First-principles data

Compound & Space group & System & Functional & Remark & Result & expt. \\
\hline
Cs$_2$KRh(CN)$_6$ & P2$_1$/c & - & r2SCAN & - & rms displacement along one axis at 0 K (Cs) 0.058 Å; rms displacement along one axis at 0 K (K) 0.066 Å; rms displacement along one axis at 0 K (Rh) 0.045 Å; rms displacement along one axis at 0 K (C) 0.072 Å; rms displacement along one axis at 0 K (N) 0.092 Å & - \\
laffittite (AgHgAsS$_3$) & - & electron transport & r2SCAN+SOC & - & highest power factor over relaxation time (300 K) 3.9 ×10¹⁰ W/(m K² s); highest power factor over relaxation time (600 K) 9.7 ×10¹⁰ W/(m K² s); highest power factor over relaxation time (900 K) 17 ×10¹⁰ W/(m K² s) & - \\
TiFeRhAl & F-43m & - & r2SCAN & - & rms displacement along one axis at 298 K (Ti) 0.056 Å; rms displacement along one axis at 298 K (Fe) 0.057 Å; rms displacement along one axis at 298 K (Rh) 0.052 Å; rms displacement along one axis at 298 K (Al) 0.063 Å & - \\
Bi$_3$AsSe$_3$ & P2$_1$/m & - & r2SCAN and r2SCAN+rVV10 & - & electronic permittivity 29.8; refractive index 5.46; birefringence 0.720; reflectance below the gap 0.477; electronic polarisability 45.0 Å³ per formula unit; highest polar longitudinal frequency 181 cm-1 & - \\
Mg$_6$Se$_5$S & C2/m & 300 K & r2SCAN & - & lattice thermal conductivity (a) 5.3 W/(m K); lattice thermal conductivity (b) 4.1 W/(m K); lattice thermal conductivity (c) 5.1 W/(m K) & - \\
Rb3Al2(PO4)3 & Cmc21 & - & r2SCAN & - & mean on site force constant (Rb) 35 N/m; mean on site force constant (Al) 474 N/m; mean on site force constant (P) 1049 N/m; mean on site force constant (O) 369 N/m & - \\
W$_2$MoTe$_4$Se$_2$ & P3m1 & - & HSE06+SOC & - & undoped Seebeck coefficient (300 K) -191 μV/K; undoped Seebeck coefficient (600 K) -130 μV/K; undoped Seebeck coefficient (900 K) -123 μV/K & - \\
RuB2 & Pmmn & - & r2SCAN & - & thermal pressure at 300 K (a) 4.7 MPa/K; thermal pressure at 300 K (b) 4.1 MPa/K; thermal pressure at 300 K (c) 3.7 MPa/K & - \\
ditungsten nitride & P6$_3$/mmc & - & PBEsol+SOC & - & highest phonon energy 74 meV & - \\
beta-tellurium dioxide & - & - & r2SCAN+rVV10 & - & calculated least direct gap with spin-orbit coupling 3.00 eV & optical gap = 3.7 eV (optical absorption) \\
Zr3SnO8 & P-43m & - & r2SCAN & - & static dielectric constant 35 & - \\
Cu2HgSiSe4 & I-42m & electrons & r2SCAN+SOC & The undoped crystal's own electrons and holes change the coefficient by 10 μV/K or more up to 10¹⁸ per cm³ at 600 K and up to 10¹⁹ at 900 K, and the second set's often at heavier doping and lower temperature too. Those values hang on the gap, and on giving electrons and holes the same relaxation time. r2SCAN usually makes a gap too narrow. HSE06 gives these bands a gap of 0.88 eV & Seebeck coefficient at 600 K (doping 1e+18 per cm³) -147 μV/K; Seebeck coefficient at 600 K (doping 1e+19 per cm³) -124 μV/K; Seebeck coefficient at 600 K (doping 1e+20 per cm³) -98 μV/K & - \\